Simulation summary

1. EuMoO3N (Cc): PBEsol calculated non-4f bandgap Eg (Hubbard-I limit) 2.1 eV
2. K2SrCdBi2 (Pmc2_1): r²SCAN+rVV10 density ρ 5.52 g/cm^3, formation energy with respect to competing phases -26 meV/atom, cohesion energy 2.39 eV per atom
3. Ti2CoB2 (P4/mbm): r²SCAN largest local moment 1.30 μ_B, volume magnetization μ0M 0.26 T, magnitude of the spin polarisation P at the Fermi energy 51 %, energetic preference for ferromagnetism over the lowest-lying alternative ordering 5 meV per magnetic atom
4. Lu2TlPb2 (I4/mmm): r²SCAN formation energy from the elements -0.23 eV per atom
5. KFeF4 (Pmm2): HSE06 volume 15.7 Å^3/atom [expt.: KFeF4 (Pmn21): volume = 15.11 Å³/atom (diffraction)]
6. Cs2NaCrF5 (I4/mmm): r²SCAN+U+rVV10 magnetic moment 0.00 μ_B/atom
7. TlHgF3 (R3c), no spin: r²SCAN+rVV10 volume 15.5 Å^3/atom
8. Li4AgCrCl8 (Cmmm): r²SCAN+U density ρ 2.82 g/cm^3, formation energy with respect to competing phases 15 meV/atom
9. MnCr2VO8 (Imm2): r²SCAN+U volume 9.6 Å^3/atom
10. CdMn3FeTaO8 (R3m): r²SCAN magnetic moment 0.71 μ_B/atom
11. Sr3FeO5 (P4/mmm): r²SCAN volume 14.1 Å^3/atom
12. RuBe (Pm-3m): PBE magnetic moment 0.00 μ_B/atom
13. Pb2MgF6 (R3): r²SCAN+rVV10 magnetic moment 0.00 μ_B/atom
14. Na4Cu3Cr6Se12 (P2/m): r²SCAN+rVV10 formation energy from the elements -0.80 eV per atom
15. AcCl3 (P6_3/m): r²SCAN+rVV10 volume 28.6 Å^3/atom [expt.: volume = 28.74 Å³/atom (diffraction)]
16. CdAu2F8 (I4/m): r²SCAN magnetic moment 0.00 μ_B/atom
17. nowackiite (Cu6Zn3As4S12): r²SCAN calculated VBM–CBM gap 1.02 eV
18. ScW4Al8 (I4/mmm): r²SCAN density ρ 7.51 g/cm^3, formation energy with respect to competing phases 120 meV/atom, cohesion energy 5.11 eV per atom, density of states at the Fermi energy 0.50 per eV per atom
19. NaNbO3 (Fddd): HSE06 calculated VBM–CBM gap 5.11 eV [expt.: NaNbO3 (orthorhombic perovskite, Pbcm): band gap = 3.45 eV]
20. CaTaBO5 (C2/c): r²SCAN optical dielectric constant calculated with r2SCAN 4.07
21. NaSrTlSn (F-43m): r²SCAN volume 30.3 Å^3/atom
22. Hf2Al (I4/mcm): r²SCAN magnetic moment 0.00 μ_B/atom
23. Rb3NbTe4 (I-43m): r²SCAN+rVV10 density ρ 4.29 g/cm^3, formation energy with respect to competing phases 42 meV/atom, cohesion energy 3.36 eV per atom
24. SrMg2N2 (P-3m1): AFQMC on cohesion (against r²SCAN) change in cohesive energy on going from DFT to auxiliary-field QMC -0.05 eV per atom